Computed values

| Compound | Space group | Case | expt. | Functional | Remark | Result |
|---|---|---|---|---|---|---|
| Cd3Zn2Se2S2Te | Imm2 | - | - | optB88-vdW | doubtful: the gap is so narrow that the bands may be inverted | effective mass of electrons 0.07 m₀ |
| MgPd3Cu2 | P-3m1 | - | - | DFT (PBEsol) | - | bulk elastic modulus 155 GPa |
| Zn4LaMg2 | I4/mmm | - | - | PET-OMAD-S (machine-learned potential) | - | elastic constant C11 106.2 GPa; elastic constant C12 40.36 GPa; elastic constant C13 29.42 GPa; elastic constant C33 84.06 GPa; elastic constant C44 -170.0 GPa |
| Pd2LaMgGe | I-4m2 | - | - | hybrid DFT (HSE06) | without LO-TO splitting | top zone-centre optical mode 275 1/cm |
| RhIr3Mn2Ta2 | Fmmm | - | - | HLE17 | - | D(E) averaged from about 0.2 eV below to about 0.2 eV above E_F 0.570 states/eV per atom; spin polarisation in the vicinity of the Fermi level -75.97 %; max. atomic spin moment m_s 3.980 μ_B |
| Al3Ni6TiTa2 | Immm | - | - | MACE-MPA-0 (machine-learned potential) | - | polycrystalline transverse sound velocity 2.332 km s⁻¹; elastic Debye temperature θ_D 332.3 K |
| β-lithium nitride | - | - | Li3N (P6/mmm): volume 11.36 Å³/atom (diffraction) | SevenNet-l3i5 (machine-learned potential) | - | mean atomic volume 8.7 Å3/atom |
| HfZrN2 | Pmmn | on the lattice of ZrTiN2 | - | LDA (VWN) | - | D(E) averaged from about 0.2 eV below to about 0.2 eV above E_F 0.285 states/eV per atom |